DFT results

1. ZrTa4C5 (R-3m), at 5 GPa: PBE mean atomic volume 11.4 Å3/atom
2. Sn2PbSi (P-4m2): LDA mean atomic volume 30.9 Å3/atom
3. InScZnO4 (R3m), biaxially strained by +1.6% in the (11-20) plane: PBEsol mean atomic volume 12.8 Å3/atom
4. C14 ScFe2 (P63/mmc), ferromagnetically ordered: PBEsol mean atomic volume 13.3 Å3/atom; vs experiment: ScFe2 (Fd-3m): volume 14.53 Å³/atom (diffraction)
5. InGaO3 (I4/mcm), at p = 7.5 GPa: PET-OMat-S (machine-learned potential) mean atomic volume 10.8 Å3/atom; vs experiment: InGaO3 (P63/mmc) at ambient pressure: volume 11.42 Å³/atom (diffraction)
6. Ho5Mn2B2C5 (Cmmm): PBE mean atomic volume 14.0 Å3/atom
7. BST50 (BaSrTi2O6) (P4/mmm): r2SCAN mean atomic volume 12.4 Å3/atom
8. SnSb2Se2Te2 (R-3m), biaxially strained by -1.6% in the (0001) plane: LDA mean atomic volume 27.1 Å3/atom
9. CsPbBr3 (Amm2): PBEsol mean atomic volume 39.3 Å3/atom; vs experiment: CsPbBr3 (Pnma): volume 39.66 Å³/atom (293 K, diffraction)
10. zinc-blende aluminum antimonide: r2SCAN mean atomic volume 29.6 Å3/atom; vs experiment: volume 28.86 Å³/atom (diffraction)
11. Mn2CoO3 (P-3m1): PBE mean atomic volume 10.4 Å3/atom
12. ScAsSe2Te (R3m): PBE+D3(BJ) mean atomic volume 24.2 Å3/atom